DFT results

MACE-MPA-0 (machine-learned potential) predicts that trigonal K2PbHfO4 (space group P-3m1, no. 164) has a mean atomic volume of 18.7 Å³/atom.
PET-OMAD-S (machine-learned potential) predicts that rhombohedral YSc3Ga3N7 (space group R3m, no. 160) has a ΔH_f of -1.19 eV/atom.
r²SCAN predicts that InGa3AlP5 (space group R3m) has a harmonic average of the effective mass of holes over crystal directions of 0.317 m_0.
HSE06@PBE predicts that InGa4AlN6 (space group P3m1) has a theoretical bandgap of 2.02 eV.
PBEsol gives trigonal ordered Mg0.5Zn0.5O (space group P-3m1, no. 164) (-1.2% strain applied along the [11-20] axis) an electron effective mass m* of 0.30 m_0.
PET-MAD-S 1.6+D3(BJ) (machine-learned potential) predicts that cubic CsPbF3 (at p = 2 GPa) has a mean atomic volume of 21.4 Å³/atom. As measured, CsPbF3 (Pm-3m) at ambient pressure has a volume of 22.12 Å³/atom (diffraction).
PET-OMAD-S+D3(BJ) (machine-learned potential) predicts that orthorhombic ordered AlP0.75As0.25 (space group Amm2, no. 38) (+2.4% strain applied along the [010] axis) has a mean atomic volume of 20.7 Å³/atom.
PBE gives an ultrathin sheet of InTe (remark: without LO-TO splitting) a highest-frequency Γ mode without LO–TO splitting of 192 cm⁻¹.
HSE06 predicts that 2H-CuInO2 (+1% strain applied along the [0001] axis) has a theoretical bandgap of 1.64 eV.
PET-OMat-S (machine-learned potential) predicts that orthorhombic TaMoGeSi3 (space group Amm2, no. 38) has a mean atomic volume of 14.6 Å³/atom.
LDA gives Cd2HgCl6 (space group Immm) a mean atomic volume of 23.7 Å³/atom.
r²SCAN predicts that trigonal ordered In0.5Al0.5Sb (space group P3m1, no. 156) has a ΔH_f of -0.23 eV/atom.